Computed values

Formula & Symmetry & System & Method & Remark & Result & measured \\
\hline
Yb-211 (BaYb2CuO5) & - & - & r2SCAN+rVV10 & - & cohesive energy 5.63 eV per atom & - \\
tetragonal strontium molybdate & - & - & BLYP & the highest polar mode's & TO phonon at Γ 772 cm⁻¹ & - \\
sodium trihydrogen selenite & P2_1/c, monoclinic & - & optB88-vdW & - & calculated least direct gap 4.20 eV & optical gap = 4.9 eV (single crystal, 298 K, approximate value, optical absorption edge) \\
Mo2S3 & P21/m & - & r2SCAN+rVV10 & - & lattice constant a 6.107 Å; lattice constant b 3.196 Å; lattice constant c 8.648 Å; cell angle β 102.53 degrees & - \\
hcp titanium & - & - & revPBE+D3 & - & lattice constant a 2.861 Å; lattice constant c 4.535 Å & a = 2.95, c = 4.683 Å (α, hcp) \\
brownmillerite Sr2Co2O5 & Ima2, orthorhombic & - & HSE & - & volume 13.3 Å³ per atom & volume = 13.36 Å³/atom (diffraction) \\
α-lithium zinc phosphate & - & - & GGA-PBEsol & - & volume 12.0 Å³ per atom & volume = 11.97 Å³/atom (diffraction) \\
monoclinic neodymium phosphate & - & - & HSEsol & 4f levels left out & calculated least direct gap 7.59 eV & - \\
Hf3Ge2 & P4/mbm & - & LAK & - & lattice constant a 7.178 Å; lattice constant c 3.745 Å & a = 7.06, c = 3.72 Å (U3Si2 type) \\
gadolinium cuprate & I4/mmm, tetragonal & - & revPBE+D3 & - & volume 12.7 Å³ per atom & volume = 12.85 Å³/atom (diffraction) \\
dwornikite (NiSO4·H2O) & - & - & revTPSS & - & energy of formation -1.06 eV per atom & - \\
CePO4 & P21/c & - & B3LYP & - & calculated least direct gap 4.49 eV & - \\
Li2In2GeS6 & Cc, monoclinic & - & r²SCAN & - & lattice constant a 12.292 Å; lattice constant b 7.159 Å; lattice constant c 12.241 Å; cell angle β 110.06 degrees & a = 12.165, b = 7.084, c = 12.131 Å (single crystal, 296 K, single-crystal diffraction, on the paper's own axes) \\
AuI & P42/ncm & - & rVV10 & - & volume 33.2 Å³ per atom & volume = 32.48 Å³/atom (diffraction) \\
K3SmGa3B12S12I & P6_322, hexagonal & - & MS2 & - & energy of formation -0.88 eV per atom & - \\
C15 LaRu2 & Fd-3m & - & r2SCANh & - & spin moment of La 0.18 μB; spin moment of Ru 1.14 μB & - \\
nickel orthosilicate spinel & - & - & LAK & - & energy of formation -2.09 eV per atom & formation enthalpy = -1390 kJ/mol (powder, 298.15 K) \\
AgIO3 & Pca21 & - & r2SCAN+D3 & - & calculated band gap 2.73 eV & band gap = 3.4 eV (approximate value) \\
Ta4AlC3 & P6_3/mmc, hexagonal & - & r2SCAN+D3 & - & volume 12.6 Å³ per atom & volume = 12.64 Å³/atom (293 K, diffraction) \\
defect chalcopyrite HgIn2Te4 & - & on the r2SCAN+rVV10 structure & DD-RSH-CAM with spin-orbit coupling & - & calculated least direct gap 1.19 eV & band gap = 0.86 eV (defect chalcopyrite (uncertain), 298 K) \\
MgCu2 & Fd-3m & - & GGA-PBE & - & lattice constant a 7.055 Å & a = 7.044 Å (cubic) \\
HoIr & Pm-3m & - & r2SCANh & 4f moments left out & spin moment of Ir 0.33 μB & - \\
fayalite (iron orthosilicate) & - & - & DFT-LDA & - & bulk modulus 156 GPa & bulk modulus = 132 GPa (olivine, single crystal, 300 K, isothermal, K' fixed at 4, to 14.0 GPa, natural sample with minor Mn and Mg, high-pressure X-ray diffraction) \\
strontium gallate & P2_1/c, monoclinic & - & GGA-PBE & - & lattice constant a 8.479 Å; lattice constant b 9.112 Å; lattice constant c 10.827 Å; cell angle β 94.07 degrees & - \\